Calculated properties

| Crystal | Symmetry | System | expt. | Method | Remark | Result |
|---|---|---|---|---|---|---|
| Zn2SeTe | R-3m | - | - | LAK | - | average DOS within approximately ±0.2 eV of the Fermi level 0.244 states/eV per atom; ⟨v<sub>F</sub>⟩ 6.017 10⁵ m/s |
| GaP | P42/mnm | - | GaP (F-43m): smallest direct gap = 2.78 eV (E0 end point of the alloy series) | r2SCAN | - | calculated min. direct gap 1.650 eV |
| Ag4SSe | P4mm | - | - | BLYP | doubtful: it relaxed to a cell whose proportions differ from the given one's by over 8% | V/N 32 Å3/atom |
| tetragonal CaInLi<sub>2</sub>S<sub>4</sub> | I-42m | - | - | PBEsol | - | heat of formation -1.1 eV atom⁻¹ |
| monoclinic AsCd<sub>2</sub>P<sub>3</sub>Sn<sub>2</sub> | C2 | - | - | PET-MAD-S 1.6 (machine-learned potential) | - | Hill-averaged shear modulus G<sub>H</sub> 25.83 GPa; polycrystalline Young's modulus (Hill) 67.69 GPa; ν (Hill average) 0.310; v<sub>L</sub> (polycrystal) 4.335 km s⁻¹; shear sound speed (polycrystalline) 2.274 km s⁻¹; θ<sub>D</sub> from the mean sound velocity 255.0 K |
| tetragonal Cs<sub>2</sub>GeMgTe<sub>4</sub> | I-42m | - | - | TM | - | heat of formation -0.8 eV atom⁻¹ |
| ScAg2NaCl6 | #146 | - | - | r2SCAN | without LO-TO splitting | highest phonon wavenumber at q = 0 (without LO–TO splitting) 284 1/cm |
| cubic GeHfPd | F-43m | - | - | vdW-DF2 | - | heat of formation -0.5 eV atom⁻¹ |
| chalcopyrite AgAlS<sub>2</sub> | - | 1 GPa | AgAlS2 (I-42d) at ambient pressure: volume = 20.80 Å³/atom (diffraction) | PBEsol | - | V/N 20 Å3/atom |
| cubic AuGaHf | F-43m | - | - | HSE06 | - | lattice constant a 6.235 angstrom; density 12.20 g/cm^3; average nearest-neighbor distance ⟨d<sub>NN</sub>⟩ 2.700 angstrom; average distance from Ga to its 4 nearest neighbors 2.700 angstrom |
| rhombohedral CMgN<sub>2</sub> | R-3m | under uniaxial strain of -2.4% in the [11-20] direction | - | PBEsol | - | V/N 11 Å3/atom |
| trigonal As<sub>2</sub>BaSr<sub>2</sub> | P-3m1 | - | - | N12 | - | K<sub>0</sub> 30 GPa |